MgO by r2SCAN -> density 3.627 g/cm³, lattice constant a 4.195 Å; vs observed: density = 3.58 g/cm³ (magnesia), a = 4.2 Å (fcc)
PtPdSi$_{2}$ [P2$_{1}$] by LDA -> density of states within about 0.2 eV of the Fermi level 0.257 states/eV per atom
HfW5N6 [P-31m] by MACE-MPA-0 (machine-learned potential) -> shear modulus (Hill average) 185.0 GPa, Young's modulus (Hill average) 486.6 GPa, elastic constant C11 645.9 GPa, elastic constant C12 364.8 GPa, elastic constant C13 262.0 GPa, elastic constant C33 883.1 GPa
KInSe2 [I-42d] by PBE -> hole mass (harmonic mean over directions) 0.660 m_e
Ga$_{4}$B$_{3}$P$_{7}$ [Cm], -1.5% uniaxial deformation along [001] by LDA -> electron effective mass 0.35 electron masses
In$_{2}$GaAl$_{2}$As$_{5}$ [R3m], (11$\bar{2}$0) plane strained biaxially by -3% by PBE+D3(BJ) -> energy relative to the unstrained cell 18.43 meV/atom, mean in-plane stress, positive in tension -3.938 GPa
Ba [Im-3m] by PBEsol -> density of states within about 0.2 eV of the Fermi level 1.213 states/eV per atom, mean Fermi velocity 4.010 10⁵ m/s, shear modulus (Hill average) 6.39 GPa, Young's modulus (Hill average) 15.59 GPa, elastic constant C11 12.85 GPa, elastic constant C12 7.46 GPa; vs observed: shear modulus = 4.86 GPa (A2, 298 K), Young's modulus = 12.4 GPa (bcc), C11 = 12.6 GPa (single crystal), C12 = 8 GPa (single crystal)
B2 CsI, under 8 GPa by SCAN -> volume 36.2 Å³ per atom; vs observed: CsI (Pm-3m) at ambient pressure: volume = 47.62 Å³/atom (diffraction)
Y6AlC2Pb [P4/mmm], -2% biaxial strain in the (001) plane by LDA -> volume 21.4 Å³ per atom
ZrTiN$_{2}$ [P4/mmm], +1% uniaxial deformation along [001] by PET-OMat-S (machine-learned potential) -> energy relative to the unstrained cell 1.486 meV/atom, uniaxial stress, positive in tension 4.202 GPa
WMoSe4, sheet, +2% biaxial strain in its plane by SCAN -> ionization energy 5.53 eV
LuBiAl$_{2}$O$_{6}$ [P4/mmm] by MACE-MPA-0+D3(BJ) (machine-learned potential) (remark: without LO-TO splitting) -> highest zone-center phonon 789 cm⁻¹
TiTa$_{2}$WCo$_{8}$ [P3m1] by MACE-MPA-0 (machine-learned potential) -> shear modulus (Hill average) 73.41 GPa, Young's modulus (Hill average) 197.4 GPa, elastic constant C11 328.4 GPa, elastic constant C12 161.1 GPa, elastic constant C13 154.4 GPa, elastic constant C33 312.7 GPa
Zr$_{2}$Br$_{5}$Cl$_{3}$ [P1], (010) plane strained biaxially by -2.4% by LDA -> electron effective mass 2.20 electron masses
NaAuS2 [I41/amd] by PET-MAD-S 1.6 (machine-learned potential) -> shear modulus (Hill average) 21.15 GPa, Young's modulus (Hill average) 55.29 GPa, Poisson's ratio (Hill average) 0.307, longitudinal speed of sound in a polycrystal 3.560 km/s, transverse speed of sound in a polycrystal 1.878 km/s, elastic Debye temperature 231.6 K
K$_{2}$SeBr$_{6}$ [Fm$\bar{3}$m], (001) plane strained biaxially by +0.5% by PBEsol -> energy relative to the unstrained cell 0.076 meV/atom, mean in-plane stress, positive in tension 0.101 GPa
Eu$_{2}$SeTe [R$\bar{3}$m], (0001) plane strained biaxially by -1.6% by PBE -> mean Fermi velocity 1.466 10⁵ m/s, largest spin moment on one atom 6.600 μB, energy relative to the unstrained cell 3.947 meV/atom, mean in-plane stress, positive in tension -1.133 GPa
argutite (GeO$_{2}$), (001) plane strained biaxially by -2% by rigid-ion Morse (force field) -> energy relative to the unstrained cell 12.65 meV/atom, mean in-plane stress, positive in tension -11.19 GPa
Hf$_{2}$Si$_{2}$SeS [P4mm] by SCAN -> volume 17.2 Å³ per atom
Co$_{10}$NiCu [P3m1] by PBE (remark: doubtful) -> magnetic moment 1.44 μB per atom
GaN, sheared by +1.8% between the [0001] and [11$\bar{2}$0] axes by PBE -> energy relative to the unstrained cell 1.061 meV/atom, shear stress 1.607 GPa
tetrataenite (NiFe) by CHGNet 0.3.0 (machine-learned potential) -> shear modulus (Hill average) 28.72 GPa, Young's modulus (Hill average) 79.01 GPa, elastic constant C11 163.2 GPa, elastic constant C12 43.74 GPa, elastic constant C13 103.7 GPa, elastic constant C33 145.4 GPa
TlGaSeTe [Fmmm], -0.8% uniaxial strain along [100] by PBEsol -> lattice constant a 6.545 Å, lattice constant b 11.41 Å, lattice constant c 11.75 Å, density 7.279 g/cm³, mean distance to the nearest neighbour 2.707 Å, shortest distance from Se to its first shell of neighbours 2.455 Å
ringwoodite (Mg$_{2}$SiO$_{4}$) by PET-MAD-S 1.6 (machine-learned potential) -> volume 9.4 Å³ per atom; vs observed: volume = 9.36 Å³/atom (diffraction)